DFT results

Within r2SCAN+rVV10, CaMo2O5(SeO3)2 (P-1) is found to have an in-plane electron mass of 5.5 mₑ, an electron density-of-states effective mass of 8.2 mₑ, a Nc at 300 K of 5.9e+20 per cm³, an energy separation to the next conduction band of 0.08 eV, a mh* of 3.1 mₑ and an intralayer hole effective mass of 3.3 mₑ.
Li2VCl4 (Cmmm) was studied in r2SCAN+U, where its c-axis hole mass mh,c equals 4.5 mₑ, its effective mass of holes in the a direction equals 10 mₑ and its mh* along b equals 36 mₑ.
CaCu₃Ga₂Nb₂O₁₂ (Pn3̄) was studied in r2SCAN, where its modulus of rigidity (G) equals 109 GPa, its modulus of elasticity in tension equals 280 GPa, its Poisson coefficient equals 0.29, its theoretical density equals 5.99 g cm⁻³, its bulk modulus B equals 217 GPa and its universal anisotropy equals 0.03.
LiGaMo₂O₈ (P1̄) was studied in r2SCAN, where its bulk modulus B equals 47.7 GPa.
ZrAlSi (Cmcm) was studied in r2SCAN, where its DOS at EF equals 0.46 per eV per atom.
Within r2SCAN+U, MnAsO4·H2O (C2/c) is found to have a size of the H NMR quadrupolar coupling CQ of 0.214 MHz, a maximum hydrogen nuclear quadrupole resonance (NQR) frequency of 0.165 MHz, an electric field gradient Vzz at As of -1.92 ×10²¹ V/m², an electric field gradient asymmetry η at the arsenic nucleus of 0.53, a size of the As NMR quadrupolar coupling CQ of 14.4 MHz and a maximum arsenic nuclear quadrupole resonance (NQR) frequency of 7.54 MHz.
Fe2NiPd (P4/mmm) was studied in r2SCAN, where its B0 equals 184 GPa.
Within r2SCAN, hcp aluminum (P6₃/mmc) is found to have a volume-normalized absorption cross section of a small nanosphere in water (400–700 nm) of 1.6 μm²/μm³ and a volume-normalized absorption cross section of a small nanosphere in water (700–1350 nm) of 0.59 μm²/μm³.
Within r2SCAN+U, Mn₇(HPO₄)₄(PO₄)₂ (P1̄) is found to have a cell volume per atom of 11.1 Å3/atom. Experiment gives it a volume of 11.02 Å³/atom (298 K, diffraction).
(NH₄)₂In₂B₂P₄O₁₆(OH)₂ (P1̄) was studied in r2SCAN, where its CBM effective mass equals 0.62 mₑ.
Within r2SCAN, Hf₂FeZn (P4/mmm) is found to have an electric field gradient Vzz at Hf of 1.44 ×10²¹ V/m², an electric field gradient asymmetry η at the hafnium nucleus of 0.00, a size of the Hf NMR quadrupolar coupling CQ of 117 MHz, a maximum hafnium nuclear quadrupole resonance (NQR) frequency of 25.1 MHz, an electric field gradient Vzz at Fe of 0.77 ×10²¹ V/m² and an electric field gradient asymmetry η at the iron nucleus of 0.00.
Within HSE06, LiNi₂Br₆ (C2/m) is found to have a calculated energy band gap of 0.00 eV.
CrSb₃(PO₄)₆ (R3) was studied in r2SCAN+U, where its stiffness coefficient c15 equals 4.8 GPa.
LaRuGa (Pnma) was studied in r2SCAN, where its unscreened Drude plasma frequency ħω_p equals 3.10 eV, its lowest principal unscreened plasma frequency equals 2.91 eV, its energy of the lowest plasmon mode equals 13.20 eV, its solar absorptance at zero transmittance equals 45 %, its visible light transmittance of a 10 nm film equals 22 % and its energy width ΔE of the hyperbolic window equals 0.00 eV.
Within r2SCAN, gadolinium tantalate (Cmc2₁) is found to have an O 2p orbital occupancy per atom of 4.9 and a mean energy of the filled oxygen 2p states measured from the valence band edge of -2.14 eV.
Within r2SCAN, lithium hexafluoroplatinate(IV) (P4₂/mnm) is found to have a pressure coefficient of the band gap dE_g/dP of 15.1 meV/GPa, a calculated hydrostatic deformation potential of the gap (dE_g/dlnV) of -0.86 eV, a calculated derivative of the smallest direct gap with respect to ln V of -1.16 eV and a bulk modulus B of 57.2 GPa.